vdW-DF-cx gives In2ZrCl6 [P-31m] (at p = 6 GPa) a calculated minimum direct band gap of 1.235 eV.

HSE06 predicts that Sn2GeS3 [C2/c] (cell parameters taken from Sn2GeSe3) has a calculated minimum direct band gap of 0.470 eV.

r²SCAN+D3(BJ) gives CS2 [Pnma] (at 1 GPa) a calculated minimum direct band gap of 3.011 eV.

WC predicts that La6MoO12 [R-3] has a calculated minimum direct band gap of 2.472 eV.

r2SCAN predicts that In4Al2Sb3As3 [P-4m2] (under biaxial strain of +2.4% in the (001) plane, other dimensions fixed) (remark: doubtful: the gap is so narrow that the bands may be crossed or inverted) has a calculated minimum direct band gap of 0.065 eV.

PBE0 gives Mg2Al2Se5 [P-3m1] (shear strain of +4.5% between the [1-100] and [0001] directions) a calculated minimum direct band gap of 2.868 eV.

HSE06 predicts that B3AlSb3As [Pmm2] has a calculated minimum direct band gap of 0.545 eV.

HSE06 gives Sn4AtI7 [Cm] a calculated minimum direct band gap of 2.227 eV and a direction-averaged hole mass mh (harmonic mean) of 0.779 mₑ.

DD-PBE0 gives SrCaNI [R3m] a calculated minimum direct band gap of 3.357 eV.

r2SCAN gives HgZn5S5Se [P3m1] (uniaxial [0001] strain of -2.4%, laterally clamped) a calculated minimum direct band gap of 1.565 eV.

HSE06 predicts that β-MgMoO4 [C2/m] (-0.75% biaxial strain in the (001) plane) has a calculated minimum direct band gap of 5.379 eV, an E_strained − E_unstrained of 1.024 meV atom⁻¹ and a ⟨σ∥⟩ (tension positive) of -1.364 GPa. Measurements on MgMoO4 (C2/m) find an optical gap of 4.97 eV (the energy at which the edge's Urbach tails converge, from 100 to 500 K, by optical absorption, on a single crystal).

MS2 predicts that ordered GaTe0.5Se0.5 [P-3m1] (remark: doubtful: the result may owe much to the strain of another method's geometry) has a calculated minimum direct band gap of 0.634 eV. When GaTe0.5Se0.5 (alloy, monoclinic, C2/m) is measured, the band gap is 1.8 eV (nanostructure, photoluminescence).

HSE06+D3 gives BiN2F5 [Immm] (cell parameters taken from SbN2F5) a calculated minimum direct band gap of 4.819 eV.

B1WC predicts that ordered Hg0.5Zn0.5PbSe0.5Te1.5 [Pmm2] has a calculated minimum direct band gap of 1.003 eV.

PBE0-1/3 gives ordered In0.5Al0.5P0.5Sb0.5 [P3m1] a calculated minimum direct band gap of 1.961 eV.

PBEsol predicts that ordered Mg0.2Cd0.4Hg0.4Te [I-4m2] ([001] axis strained uniaxially by +2%) has a calculated minimum direct band gap of 0.181 eV.

r2SCAN gives LaInCdTeSe2 [Pm] a calculated minimum direct band gap of 1.569 eV.

LDA gives CaMgTi4O10 [Amm2] ([001] axis strained uniaxially by +1%) a calculated minimum direct band gap of 2.814 eV.

GW (G0W0 from PBEsol) gives C8H8N2S2 [C2/c] (at p = 3 GPa) a calculated minimum direct band gap of 2.390 eV.

DD-r²SCANH predicts that Mg3Sn2ZnO6 [P4mm] (at 3 GPa) has a calculated minimum direct band gap of 3.165 eV.

HSE06 gives ordered Cs0.5Na0.5Br [P4/nmm] a calculated minimum direct band gap of 5.221 eV and a direction-averaged hole mass mh (harmonic mean) of 1.262 mₑ.

mBEEF predicts that Cd6TiO8 [Fm-3m] (at p = 2 GPa) has a calculated minimum direct band gap of 0.845 eV.

vdW-DF-C09 predicts that LaTaN2O [Fmmm] has a calculated minimum direct band gap of 0.749 eV. Experimentally, LaTaN2O (alloy, Imma) has a band gap of 2.0 eV (optical measurement).

GW (G0W0 from r²SCAN) predicts that C10H2F4O2S [P-1] (at p = 1 GPa) has a calculated minimum direct band gap of 5.630 eV.